{"compound": "inverse Heusler Mn2CoSi", "space_group": "F-43m", "method": "r2SCAN meta-GGA", "remark": "doubtful: it includes the strain energy of another functional's geometry", "enthalpy of formation [eV atom⁻¹]": -0.32}
{"compound": "Cu2AlGaS4", "space_group": "I-4", "system": "1 + 1 superlattice", "method": "DFT (PBEsol)", "E_onset (α = 10 μm⁻¹) [eV]": 2.338, "reflectance at 589 nm [%]": 28.58, "index of refraction at 589 nm": 3.287, "k at 589 nm": 0.173, "index of refraction at 193 nm": 2.426, "k at 193 nm": 1.852}
{"compound": "ordered Ir2Si0.5Ge0.5", "space_group": "#14", "system": "m/n superlattice, m = 2, n = 2", "method": "r2SCAN meta-GGA", "average DOS within approximately ±0.4 eV of the Fermi level [states/eV per atom]": 0.482}
{"compound": "CoIr2Si2", "space_group": "#164", "method": "OFR2", "average DOS within approximately ±0.4 eV of the Fermi level [states/eV per atom]": 0.285}
{"compound": "Nb2CoIrSi2", "space_group": "P-4m2", "system": "2 + 2 superlattice", "method": "DFT (PBEsol)", "average volume per atom [Å3/atom]": 15.8}
{"compound": "TiSe2", "space_group": "#166", "method": "rev-vdW-DF2", "computed Eg [eV]": 0.00, "observed": "TiSe2 (1T, normal (undistorted) phase, P-3m1): band gap 0.08 eV (single crystal, ARPES)"}
{"compound": "B19 WIr", "method": "DFT (PBEsol)", "average DOS within approximately ±0.4 eV of the Fermi level [states/eV per atom]": 0.627}
{"compound": "ordered ZrCuSi0.5Ge0.5P", "space_group": "#115", "system": "m/n superlattice, m = 1, n = 1", "method": "r2SCAN meta-GGA", "calculated density [g/cm³]": 6.346, "average distance from each atom to its closest neighbor [Å]": 2.523, "lattice constant a [Å]": 3.605, "c [Å]": 9.508, "mean separation ⟨d⟩ between silicon and its 8 closest neighbors [Å]": 2.694, "mean separation ⟨d⟩ between germanium and its 8 closest neighbors [Å]": 2.694}
{"compound": "ordered Ba0.5Sr0.5Ag2Pd", "space_group": "#12", "system": "m/n superlattice, m = 2, n = 2", "method": "r2SCAN meta-GGA", "remark": "doubtful: differences from other cells or methods may come from unequal k-meshes, smearings or other settings", "average DOS within approximately ±0.4 eV of the Fermi level [states/eV per atom]": 0.338}
{"compound": "Nb3Co", "space_group": "#223", "method": "DFT (PBEsol)", "average DOS within approximately ±0.4 eV of the Fermi level [states/eV per atom]": 1.027}
{"compound": "NaLiTiCrSe4", "space_group": "#3", "system": "m/n superlattice, m = 2, n = 2", "method": "MACE-MPA-0 (machine-learned potential)", "bulk modulus K [GPa]": 46}
{"compound": "YFeC2", "space_group": "#9", "method": "SevenNet-0 (machine-learned potential)", "average volume per atom [Å3/atom]": 12.4}
{"compound": "LaFI2", "system": "2D sheet, bilayer, one layer rotated by 180°, I directly above La", "method": "DFT-LDA", "electron affinity χ [eV]": 3.90}
{"compound": "ordered Cu2GeTe0.5S0.5Se2", "space_group": "#8", "system": "m/n superlattice, m = 1, n = 1", "method": "r2SCAN meta-GGA", "median energy of optical excitations [eV]": 2.424}
{"compound": "chalcopyrite ZnSnP2", "method": "MACE-MPA-0 (machine-learned potential)", "enthalpy of formation [eV atom⁻¹]": -0.21, "observed": "formation enthalpy -86.6 kJ/mol"}
{"compound": "LaLuO3", "space_group": "P2/c", "system": "2 + 2 superlattice", "method": "MACE-MPA-0 (machine-learned potential)", "average volume per atom [Å3/atom]": 14.6}